Calculated properties

formula, space group, system, method, result, experimental value
Al3PAs2, P3m1, -, PET-OMAD-S (machine-learned potential), lowest ω_opt(Γ) (< 0 if imaginary) 61.39 cm^-1, -
CdPbSe2, P4/mmm, -, DFT-LDA, lowest ω_opt(Γ) (< 0 if imaginary) 36.05 cm^-1, -
low cristobalite (silica), -, "biaxial ε∥ = +3.6%, (001) plane", DFT (PBEsol), lowest ω_opt(Γ) (< 0 if imaginary) 25.25 cm^-1; ⟨ε∞⟩ 2.154; long-wavelength index of refraction (isotropic average) 1.468; birefringence Δn (ne − no) -0.010, "unstrained SiO2 (P41212): electronic permittivity = 2.2 (along c); unstrained SiO2 (keatite, P41212): refractive index = 1.52 (at 589 nm, anisotropic crystal); unstrained SiO2 (β-cristobalite (low), P41212): size of the birefringence = 0.003 (at 589 nm)"
ZrGa2-type TiAl2, -, "(001) in-plane biaxial strain of -3.6%, no out-of-plane cell relaxation", EAM (force field), lowest ω_opt(Γ) (< 0 if imaginary) 236.2 cm^-1, -
LaSc2N3, P-3m1, -, DFT (PBEsol), lowest ω_opt(Γ) (< 0 if imaginary) 79.48 cm^-1, -
NiAs-type nickel(II) sulfide, -, "+3.6% shear, axes [11-20] and [1-100]", r2SCAN meta-GGA, lowest ω_opt(Γ) (< 0 if imaginary) 85.07 cm^-1, -
YSc4N5, I4/m, "biaxial ε∥ = -1%, (110) plane", DFT (PBEsol), lowest ω_opt(Γ) (< 0 if imaginary) 188.0 cm^-1, -
ordered Si0.5Ge0.5, P-3m1, "biaxial ε∥ = +2.4%, (0001) plane", GFN1-xTB (tight binding), lowest ω_opt(Γ) (< 0 if imaginary) 48.95 cm^-1, -
ordered GaP0.5As0.5, P3m1, at p = 1.5 GPa, CHGNet 0.3.0 (machine-learned potential), lowest ω_opt(Γ) (< 0 if imaginary) 58.67 cm^-1, -
AlGaCO, R3m, at p = 5 GPa, MACE-MPA-0 (machine-learned potential), lowest ω_opt(Γ) (< 0 if imaginary) 130.3 cm^-1, -
osbornite (titanium nitride), -, "+3.6% shear, axes [110] and [001]", DFT (PBE), lowest ω_opt(Γ) (< 0 if imaginary) 499.0 cm^-1, -
HfTa3Si8, Amm2, -, PET-OMAD-S (machine-learned potential), lowest ω_opt(Γ) (< 0 if imaginary) 79.37 cm^-1, -